Calculated properties

| compound | symmetry | case | experimental value | functional | calculated E_g [eV] |
|---|---|---|---|---|---|
| marcasite-type RuAs2 | Pnnm | on the r2SCAN structure | band gap = 0.69 eV (powder, temperature-dependent resistivity) | PBE0 | 1.58 |